| formula | space group | system | theory | calculated band gap [eV] | measured |
|---|---|---|---|---|---|
| ordered In0.5Al0.5Sb | P3m1 | under biaxial strain of +1% in the (0001) plane, other dimensions fixed | hybrid DFT (HSE06) | 0.92 | - |
| L12-ordered Fe3Pt | - | - | LDA (VWN) | 0.00 | - |
| MoP | P-6m2 | +2.25% shear strain between [1-100] and [11-20] | AM05 | 0.00 | unstrained MoP (P-6m2): band gap 0 eV (a metal, no gap) |
| cubic pyrochlore Y2Ge2O7 | - | [111] axis strained uniaxially by +1.2% | HSE06@PBE | 4.98 | - |